First-principles data

[PBEsol] SrTa2O6 (P-31m), (11-20) surface, 10.6 Å film: calculated E_gap = 4.19 eV [experimental value: bulk SrTa2O6 (Pnma): band gap 4.4 eV (powder, diffuse-reflection absorption spectroscopy)]
[N12] ZrNiPt7 (Fmm2): calculated E_gap = 0.00 eV
[HISS] barium vanadium cobalt oxide (BaV2CoO8) (P-3, No. 147), (11-20) slab, 7.7 Å film: calculated E_gap = 3.27 eV
[HSE06] intermetallic La12PdAuIn4 (P-62m, No. 189): calculated E_gap = 0.00 eV
[HISS] RbTlS (P3m1): calculated E_gap = 2.36 eV
[HSE06] strontium yttrium silver selenide (SrYAgSe3) (P21/m, No. 11), (0 0 1) slab, 8.9 Å film: calculated E_gap = 2.36 eV
[r²SCAN] intermetallic Y3AuZn2 (P4/mmm, No. 123), (1 1 0) slab, 10.0 Å film: calculated E_gap = 0.00 eV
[HSEsol] tantalum sulfide (TaS2) (R-3m, No. 166): calculated E_gap = 0.00 eV
[PBEsol+DMFT] intermetallic Cr2Rh3Zn (P4/mmm, No. 123), (1 1 0) slab, 4.2 Å film: calculated E_gap = 0.00 eV
[PBEsol] calcium indium nitride (Ca3InN3) (Cmcm, No. 63), (0 0 1) slab, 10.0 Å film: calculated E_gap = 0.35 eV
[HSE06] RbK2H2F (I4/mmm), (110) surface, 11.2 Å film: calculated E_gap = 3.70 eV
[HSEsol] intermetallic Hf2CoAu (P21/m, No. 11), (0 1 0) slab, 4.2 Å film: calculated E_gap = 0.00 eV
[HSE06] intermetallic ZrPd5In4 (P4/mmm, No. 123), (1 0 1) slab, 6.5 Å film: calculated E_gap = 0.00 eV
[PBEsol+D3] CdMgSeTe (R3m, No. 160): calculated E_gap = 1.10 eV
[HSEsol] Cs2KI3, (11-20) film, about 10 Å thick ({110} on the underlying cubic axes), with Rb for the outermost Cs: calculated E_gap = 4.39 eV
[BEEF-vdW] intermetallic CoNiCu4 (P3m1, No. 156): calculated E_gap = 0.00 eV